With r²SCAN, we obtain for Al₆GaP₄As₃ in R3m, no. 160 (remark: without LO-TO splitting) a maximum zone-center phonon frequency (no LO-TO splitting) of 471 cm^-1.

With HSEsol, we obtain for SnPb₂S₂Se in P3m1, no. 156 a computed bandgap of 0.3 eV.

Calculations on CuCdLaCa in F4̄3m, no. 216 with r²SCAN yield a formation energy per atom of -0.2 eV/atom.

With r2SCAN0+SOC, we obtain for Pb₇Se₅Te₂ in R3̄m, no. 166 a computed bandgap of 0.7 eV.

With PET-OMAD-S (machine-learned potential), we obtain for Zn₂CdMgTe₃S in Cm, no. 8 a formation energy per atom of -0.6 eV/atom.

With HSE, we obtain for Sn₂BaTe₃ in P3̄m1, no. 164 a computed bandgap of 1.2 eV.

With GGA-PBEsol, we obtain for CdZn2STe2 in I-4m2 (-3% uniaxial strain along [001]) (remark: without LO-TO splitting) a maximum zone-center phonon frequency (no LO-TO splitting) of 251 cm^-1.

Calculations on NbSi₃CGe₃ in Amm2, no. 38 with HSE yield a lowest q = 0 optical phonon frequency ν_opt (minus sign if imaginary) of -73.15 cm^-1.

Calculations on Ga3B3As4Sb2 in P3m1 with GGA-PBEsol yield a Hill-averaged shear modulus G_H of 48.62 GPa, a Young's modulus (Voigt–Reuss–Hill average) of 121.7 GPa, a C11 of 140.8 GPa, a C12 of 47.07 GPa, a C13 of 43.57 GPa and a C33 of 190.2 GPa.

With r2SCAN-L, we obtain for Ru2As3P in Pm a computed bandgap of 0.4 eV.

Calculations on HfV2C in Cmmm with LDA yield a formation energy per atom of -0.4 eV/atom.

With HSE06+D3(BJ), we obtain for In₂SeS in P2/m, no. 10 a reciprocal of the direction-averaged inverse hole effective mass of 0.284 m_e, a Hill-averaged shear modulus G_H of 17.88 GPa, a Young's modulus (Voigt–Reuss–Hill average) of 45.67 GPa, a maximum zone-centre phonon frequency ω_max of the modelled cell of 306.6 cm^-1, an excess enthalpy over a mechanical mixture of R3̄m InS and R3̄m InSe of 2.875 meV atom⁻¹ and a VRH Poisson's ratio of 0.277.

Calculations on SnHg₂GeP₄ in I4̄, no. 82 (in the Hg₂SnSiP₄ lattice) with PET-OMat-S (machine-learned potential) yield a lowest q = 0 optical phonon frequency ν_opt (minus sign if imaginary) of 34.21 cm^-1.

Calculations on Ti3Cu in Pm-3n with LDA yield a cell volume per atom of 14 Å³ per atom. Experiment gives Ti3Cu (P4/mmm) a volume of 15.53 Å³/atom (diffraction).

Calculations on SrBi2Al2O7 in R32 with AM05 yield a ⟨ε_∞⟩ of 3.602, a polarization-averaged long-wavelength refractive index of 1.898 and a birefringence (n_e − n_o) of -0.156.

With GGA-PBEsol, we obtain for Si₂S₃O in C2, no. 5 (biaxially strained by +2% in the (010) plane) a lowest q = 0 optical phonon frequency ν_opt (minus sign if imaginary) of 97.40 cm^-1.

With r²SCAN, we obtain for CdMg₇O₈ in Pmmm, no. 47 a computed lowest direct band-gap energy E_dir of 4.250 eV.

Calculations on BaSr3O4 in Cmmm with r²SCAN yield a computed bandgap of 3.2 eV.

Calculations on InAuRb₂Br₄ in P2/m, no. 10 with r²SCAN yield a cell volume per atom of 39 Å³ per atom.

With HSE, we obtain for PbCsBr₂Cl in Cmc2₁, no. 36 a formation energy per atom of -1.5 eV/atom.

Calculations on Rb2AuH5 in I4mm with HISS+SOC yield a cell volume per atom of 20 Å³ per atom.

With GGA-PBEsol, we obtain for PdNiGaAl in P4mm an average DOS within approximately ±0.2 eV of the Fermi level of 0.368 states/eV per atom, an average Fermi velocity of 7.625 10⁵ m/s, a Hill-averaged shear modulus G_H of 52.60 GPa, a Young's modulus (Voigt–Reuss–Hill average) of 143.2 GPa, a C11 of 206.8 GPa and a C12 of 150.2 GPa.

Calculations on CaAg3Al2 in Cmmm with r²SCAN yield an average DOS within approximately ±0.2 eV of the Fermi level of 0.321 states/eV per atom, a Drude plasma energy ħω_p averaged over directions of 5.518 eV and a direction-averaged resistivity scaling figure of merit (ρ_0λ) of 14.34 10⁻¹⁶ Ω m².

With PBEsol+SOC, we obtain for Co₄NbSc in F4̄3m, no. 216 an average DOS within approximately ±0.2 eV of the Fermi level of 1.300 states/eV per atom.